Formula; Symmetry; System; Method; Remark; Result; expt.
Ga2In2SSeTe2; Cm, #8; -; r2SCAN+D4; doubtful: it includes the strain energy of another functional's geometry; formation energy -0.53 eV/atom; -
ordered AlSe0.5S0.5; P63mc, #186; nanosheet, 2 layers; PBEsol+D3(BJ); doubtful; electron effective mass 0.49 m_e; -
COTi2; R-3m, #166; -; LDA; -; "elastic constant C33 447.6 GPa; elastic constant C44 172.1 GPa"; -
ordered Cd0.8Hg0.2Te; Imm2, #44; -; HSE06@PBE; -; calculated band gap 1.09 eV; Cd0.8Hg0.2Te (alloy, F-43m): band gap 1.05 eV (300 K, optical transmission)
ordered Hf0.5Ti0.5O2 (0 1 0); P21/m, #11; 7.3 Å film; LDA+U; -; ionization potential 7.62 eV; -
BiClNb; P3m1, #156; -; SCAN; -; calculated band gap 0.00 eV; -
Al3CuPt (11-20); P3m1, #156; 6.3 Å film; SevenNet-0 (machine-learned potential); -; surface energy 0.98 J/m2; -
In3NAs2; I-4m2; (100) surface, 4.1 Å film; PBE; -; calculated band gap 0.30 eV; -
ordered W0.5Mo0.5Si2; P21/m, #11; -; PBEsol; -; volume 13.4 Å³/atom; -
Hg2Mg (1 0 0); I4/mmm, #139; 9.8 Å film; PBEsol; -; work function 4.03 eV; -
ordered SnS0.5Se1.5; P21/m, #11; -; PET-OMAD-S+D3(BJ) (machine-learned potential); doubtful: it relaxed to a cell whose proportions differ from the given one's by over 8%; formation energy -0.42 eV/atom; -
B2 ScAg; Pm-3m; (110) surface, 9.6 Å film; PET-OMat-S (machine-learned potential); -; surface energy 1.02 J/m2; -